DFT results

At the PET-OMAD-S+D3(BJ) (machine-learned potential) level, GaBAs2 in P-4m2 (at 3 GPa) shows a volume of 16.8 Å³/atom.

According to PET-OMat-S (machine-learned potential), Pb<sub>3</sub>SnSTe<sub>2</sub>Se in Pm has a volume of 32.0 Å³/atom.

According to DFT-LDA, P<sub>2</sub>Te<sub>2</sub>O<sub>7</sub> in C2/m has a volume of 13.8 Å³/atom.

At the r2SCAN meta-GGA level, NbHfN<sub>2</sub> in Pmma shows a volume of 11.1 Å³/atom.

At the DFT (PBEsol) level, AuGa4AlSb6 in P3m1 shows a volume of 28.6 Å³/atom.

According to HSE06 hybrid DFT, BeAg2TiSe4 in I-4 has a volume of 23.4 Å³/atom.

According to r2SCAN meta-GGA, HgMg<sub>2</sub>O<sub>3</sub> in R-3m has a volume of 11.8 Å³/atom.

At the HSE06 hybrid DFT level, β-ZrSi in Cmcm shows a volume of 17.4 Å³/atom. As measured, ZrSi (Cmcm) has a volume of 17.49 Å³/atom (diffraction).

According to r2SCAN meta-GGA, Al<sub>5</sub>P<sub>4</sub>As in I-4 has a volume of 20.9 Å³/atom.

According to PBEsol+SOC, Nb<sub>3</sub>Zr in Fm-3m has a volume of 18.4 Å³/atom.

According to HSE06 hybrid DFT, B<sub>3</sub>Al<sub>2</sub>N<sub>3</sub>P<sub>2</sub> in R3m has a volume of 10.1 Å³/atom.

According to SevenNet-0+D3(BJ) (machine-learned potential), Cu2Al2SeSTe2 in C2 has a volume of 23.0 Å³/atom.

At the HSE12 level, Mn<sub>2</sub>SrBa<sub>2</sub>O<sub>8</sub> in R-3m (biaxially strained by +0.75% in the (0001) plane) shows a volume of 15.2 Å³/atom.

According to DFT (PBEsol), TiAl2Si2 in P-3m1 has a volume of 16.6 Å³/atom.

According to EAM (force field), W3Al in Pm-3n has a volume of 16.8 Å³/atom.

According to PET-OMAD-S (machine-learned potential), Hf3CN2 in P-62m has a volume of 12.0 Å³/atom.